Calculated properties

Within PET-OMat-S (machine-learned potential), W3MoCr4N8 in P-3m1 is found to have a formation energy of -0.4 eV per atom.

Within MACE-MPA-0 (machine-learned potential), Ta2Se8I in I422 is found to have a formation energy of -0.6 eV per atom.

FeTaO4 in Cmcm was studied in PBE, where its formation energy equals -2.0 eV per atom.

antifluorite Na2S in Fm-3m was studied in PBE+D3 (remark: doubtful: it includes the strain energy of another functional's geometry), where its formation energy equals -1.2 eV per atom. When Na2S (Fm-3m) is measured, the formation enthalpy is -1.29 eV/atom (cubic, 298 K).

SnSi3 in R3m was studied in MACE-MPA-0 (machine-learned potential), where its formation energy equals 0.1 eV per atom.

Within PET-MAD-S 1.6 (machine-learned potential), WMo2TiGe8 in Pm is found to have a formation energy of -0.1 eV per atom.

Within PBE+D3(BJ), In6TeSe2S3 in Cm is found to have a formation energy of -0.5 eV per atom.

Co2Ir7Ag2Cu in Pm was studied in r2SCAN (remark: doubtful: it includes the strain energy of another functional's geometry), where its formation energy equals 0.2 eV per atom.

InAl2Sc3N6 in Cm was studied in MS2 (remark: doubtful: it includes the strain energy of another functional's geometry), where its formation energy equals -1.3 eV per atom.

Within PBE, Cu2AuAsSe4 in P-42m is found to have a formation energy of -0.1 eV per atom.

Within PBE, CuLiClBr in P3m1 (remark: doubtful: it includes the strain energy of another functional's geometry) is found to have a formation energy of -1.0 eV per atom.

Within r2SCAN+SOC, PdPtSi2 in Pmc21 (remark: doubtful: it includes the strain energy of another functional's geometry) is found to have a formation energy of -0.6 eV per atom.

Co4NiPt2Cu5 in Pmm2 was studied in PBE, where its formation energy equals 0.0 eV per atom.

Within PBE, Al3PAs2 in P3m1 (remark: doubtful: it includes the strain energy of another functional's geometry) is found to have a formation energy of -0.6 eV per atom.

Y2ScInGa2N6 in Cm was studied in r2SCAN, where its formation energy equals -1.0 eV per atom.

ZrTiSe4 in P2/m was studied in r2SCAN+SOC (remark: doubtful: it includes the strain energy of another functional's geometry), where its formation energy equals -1.4 eV per atom.

Within MACE-MPA-0 (machine-learned potential), Sn2Pb3Ge5 in C2 is found to have a formation energy of 0.2 eV per atom.

Within revPBE+D3(BJ), CrB-type CaSi in Cmcm (remark: doubtful: it includes the strain energy of another functional's geometry) is found to have a formation energy of -0.6 eV per atom. Measurements on CaSi (Cmcm) find a formation enthalpy of -99.2 kJ/mol (give or take 0.023, at 298 K, from vapour pressures by Knudsen effusion).

Within PBEsol, Al4ZnNi in I422 is found to have a formation energy of -0.2 eV per atom.

Within LDA, CuAl in P4/mmm (remark: doubtful: it includes the strain energy of another functional's geometry) is found to have a formation energy of -0.2 eV per atom. Experiment gives CuAl (C2/m) a formation enthalpy of -9.8 kcal/mol (298 K).

Within rev-vdW-DF2, a sheet of MoSeTe in P63mc (1 layer) is found to have a formation energy of -0.3 eV per atom.

InSc3YN5 in Imm2 was studied in PET-OMAD-S (machine-learned potential), where its formation energy equals -1.6 eV per atom.

InAl3 in Pm-3m was studied in PBEsol, where its formation energy equals 0.1 eV per atom.

Within PBE, SnSi7 in C2/m (remark: doubtful: it includes the strain energy of another functional's geometry) is found to have a formation energy of 0.1 eV per atom.